Calculated properties

MnRuLaSi<sub>2</sub> (space group No. 5)
functional: r²SCAN
ΔH<sub>f</sub>: -0.7 eV atom⁻¹

MnGeO<sub>2</sub> (space group No. 36)
functional: mBJ
computed electronic band gap: 1.9 eV

PbO (space group No. 186)
functional: OFR2
computed E<sub>g</sub> (direct): 1.424 eV
measured: PbO (P4/nmm): smallest direct gap = 2.84 eV (300 K, optical absorption)

rock-salt AlN, uniaxial strain ε = -1% along [110]
functional: rSCAN
average volume per atom: 8 A^3/atom
measured: unstrained AlN (P63mc): volume = 10.43 Å³/atom (diffraction)

Ir<sub>2</sub>MgGe<sub>2</sub> (space group No. 59)
functional: PBEsol
ΔH<sub>f</sub>: -0.3 eV atom⁻¹

VMo2O8 (space group P-3m1)
functional: LDA
density of states within about 0.4 eV of the Fermi energy: 0.297 states/eV per atom
spin polarization ratio near the Fermi energy: 55.05 %
largest atomic spin magnetic moment: 0.701 Bohr magnetons

VTe2 (space group P-6m2), on the lattice of MoTe2
functional: HSEsol
largest atomic spin magnetic moment: 1.391 Bohr magnetons

VNb<sub>3</sub> (space group No. 63), uniaxial strain ε = -2% along [001]
functional: LDA
density of states within about 0.2 eV of the Fermi energy: 1.526 states/eV per atom

CuCoIrTi (space group No. 216), lattice fixed to that of TiIrCoAl
functional: PBEsol
net magnetic moment μ: 0.1 Bohr magnetons per atom

Al<sub>4</sub>Cu<sub>3</sub>Pt (space group No. 123)
functional: EAM (force field)
remark: doubtful: it relaxed to a cell whose proportions differ from the given one's by over 8%; without LO-TO splitting
highest phonon wavenumber at q = 0 (without LO–TO splitting): 305 cm^-1

GaMo<sub>2</sub>C (space group No. 187)
functional: r²SCAN
average volume per atom: 13 A^3/atom

VWS3Se (space group P3m1)
functional: sX-LDA
computed electronic band gap: 0.0 eV

Ti<sub>5</sub>Si (space group No. 65)
functional: LDA
remark: doubtful: it includes the strain energy of another functional's geometry
ΔH<sub>f</sub>: -0.3 eV atom⁻¹

K<sub>3</sub>BP<sub>2</sub> (space group No. 15)
functional: HSE06
computed electronic band gap: 2.4 eV

C<sub>2</sub>H<sub>12</sub>Ga<sub>2</sub>N<sub>2</sub> (space group No. 14), at a pressure of 2 GPa
functional: r2SCAN+D4
computed E<sub>g</sub> (direct): 5.117 eV

AlO (space group No. 92)
functional: HLE17
average electron effective mass: 1.21 mₑ

Cd4Zn3S6Se (space group R3m)
functional: PBEsol
harmonic mean of the directional hole effective masses: 0.389 mₑ

PtPdTm<sub>2</sub>P<sub>2</sub> (space group No. 115)
functional: r²SCAN
net magnetic moment μ: 0.6 Bohr magnetons per atom

In<sub>2</sub>PSb (space group No. 156)
functional: PET-MAD-S 1.6 (machine-learned potential)
lowest optical-branch frequency at the BZ center (negative for an imaginary mode): 20.12 cm^-1

MnCu<sub>4</sub>Si<sub>2</sub>S<sub>7</sub> (space group No. 5)
functional: PBEsol+SOC
net magnetic moment μ: 0.4 Bohr magnetons per atom

Co<sub>5</sub>Ir (space group No. 189), under +1.2% shear between [1-100] and [0001]
functional: vdW-DF-C09
computed electronic band gap: 0.0 eV

TiZrSe<sub>4</sub> (space group No. 10), uniaxial strain ε = -3% along [010]
functional: rVV10
density of states within about 0.2 eV of the Fermi energy: 0.217 states/eV per atom
strain-induced change in total energy: 6.884 meV per atom
uniaxial stress (tension positive): -2.965 GPa

C<sub>3</sub>H<sub>9</sub>In (space group No. 86), at a pressure of 4.5 GPa
functional: LDA
average volume per atom: 7 A^3/atom
measured: C3H9In (P42/n) at ambient pressure: volume = 10.27 Å³/atom (100 K, diffraction)

NbTaLu<sub>2</sub>N<sub>4</sub>O<sub>2</sub> (space group No. 6)
functional: r²SCAN
ΔH<sub>f</sub>: -2.1 eV atom⁻¹